Calculations on Sn₂LaCsO₆ [P4/mmm, No. 123] with DFT (r2SCAN) yield a lattice constant a of 4.123 Å, a lattice constant c of 8.222 Å, a density of 7.190 g/cm³, a mean distance to the nearest neighbour of 2.217 Å, a shortest distance from Sn to its first shell of neighbours of 2.051 Å and a longest distance from Sn to its first shell of neighbours of 2.085 Å.
In the lab, SiC (3C (zinc blende), F-43m) shows a highest zone-centre phonon of 797.5 cm⁻¹ (292 K, FTIR reflectance). Calculations on 4H-carborundum [P6₃mc, No. 186] (initial structure: P63mc) with DFT (PBEsol) (remark: without LO-TO splitting) yield a top optical phonon of 907 cm-1.
Calculations on KCdCrBr6 [P312] (+1% biaxial strain in the (0001) plane) with SCAN yield a net moment of 0.3 μB/atom.
With DFT (PBEsol), we obtain for Co₃FeSi₂ [C2/m, No. 12] (C2/m-ordered, unlike-pair fraction 41%) a volume of 10 Å³/atom.
With DFT (PBEsol), we obtain for Ag2Al2S2TeSe [P1] (P1 order with 58% unlike pairs) an energy of formation of -0.5 eV/atom.
With DFT (PBEsol), we obtain for Ba2AuSe2Br [R-3m] (remark: without LO-TO splitting) a top optical phonon of 245 cm-1.
Calculations on CuCoTi₄ [P4/mmm, No. 123] with DFT (r2SCAN) yield a density of states within about 0.2 eV of the Fermi level of 0.598 states/eV per atom, a spin polarisation near the Fermi level of 3.02 % and a largest spin moment on one atom of 1.167 μB.
With PET-OMat-S (machine-learned potential), we obtain for MoTiNb₂Se₈ [Pmm2, No. 25] (remark: doubtful: it includes the strain energy of another functional's geometry) an energy of formation of -0.8 eV/atom.
Calculations on MnCo3Al2 [P-3m1] (+3% uniaxial strain along [0001], other dimensions held) with PBEsol+DMFT yield a calculated band gap of 0.0 eV.
Experimentally, unstrained Sn4Ni3 (C2/m) has a volume of 17.86 Å³/atom (diffraction). Calculations on Sn₄Ni₃ [C2/m, No. 12] (-3.6% uniaxial deformation along [100]) with DFT (PBEsol) yield a volume of 17 Å³/atom.
Calculations on NiFe₂B₃ [R32, No. 155] (with the lattice vectors of Fe₂RuB₃) with DFT (r2SCAN) yield a density of states within about 0.2 eV of the Fermi level of 0.409 states/eV per atom, a spin polarisation near the Fermi level of 15.45 %, a shear modulus (Hill average) of 74.48 GPa, a Young's modulus (Hill average) of 195.7 GPa, an elastic constant C11 of 214.4 GPa and an elastic constant C12 of 129.1 GPa.
With r2SCAN+D3(BJ), we obtain for C14H14B2N2O12Pt [P-1] (at 4.5 GPa) a longest distance from C to its first shell of neighbours of 1.570 Å and a change in volume of -14.72 %.
Calculations on PtRhCaSi₂ [I4̄m2, No. 119] with DFT (r2SCAN) yield a density of states within about 0.2 eV of the Fermi level of 0.442 states/eV per atom.
Calculations on ErSH [P6̄m2, No. 187] with DFT (r2SCAN) yield a volume of 15 Å³/atom.
Calculations on GaAgSe₂O₈ [C2/m, No. 12] (uniaxial ε_[001] = +3.6%, ε⊥ = 0) with DFT (PBEsol) yield an energy relative to the unstrained cell of 2.298 meV/atom and a uniaxial stress, positive in tension of 1.852 GPa.
With DFT (PBEsol), we obtain for BaSrSb [I4/mmm, No. 139] (with the lattice vectors of SrCaSb) a density of states within about 0.2 eV of the Fermi level of 0.436 states/eV per atom.
With DFT (r2SCAN), we obtain for NbMoCo [P3m1] a net moment of 0.5 μB/atom.
With DFT-LDA, we obtain for CsCl-type caesium bromide (ε_biax = -2.4% in the (110) plane, all other strains zero) a mean electron mass of 0.48 m_e.
Calculations on CrV₂TiC₄ [R3m, No. 160] with DFT-LDA yield a density of states within about 0.2 eV of the Fermi level of 0.496 states/eV per atom.
Calculations on RhCu11 [C2/m] with BLYP yield an energy of formation of 0.0 eV/atom.
With r2SCAN+rVV10, we obtain for Cd₃MgSSe₃ [P3m1, No. 156] (-3% (0001) biaxial strain) a hole mass (harmonic mean over directions) of 0.364 m_e, an energy relative to the unstrained cell of 14.06 meV/atom and a mean in-plane stress, positive in tension of -2.712 GPa.
Experiment gives Mg2Ga (P-62c) at ambient pressure a volume of 20.15 Å³/atom (diffraction). With OFR2, we obtain for Mg2Ga [P-62c] (at 4 GPa) a volume of 18 Å³/atom.
Calculations on Ta₂HfBaO₈ [P3̄m1, No. 164] with DFT (PBEsol) (remark: without LO-TO splitting) yield a top optical phonon of 974 cm-1.
Calculations on CoPd [Pm-3m] with PET-OMat-S (machine-learned potential) yield an energy of formation of 0.2 eV/atom.